LDA run on Hf2ZrSiSe8 [P-42m] finished: volume = 22 Å³ per atom
HSE06 run on antipolar orthorhombic HfO2 finished: computed smallest direct gap = 6.130 eV [measured: HfO2 (monoclinic, P21/c): smallest direct gap 5.61 eV (powder, 300 K, diffuse reflectance)]
r2SCAN run on orthorhombic Rb2AuBi [Cmcm] finished: volume = 40 Å³ per atom
HSE06 run on triclinic K2CaTiSe4 [P-1], P-1 order finished: computed band gap = 1.9 eV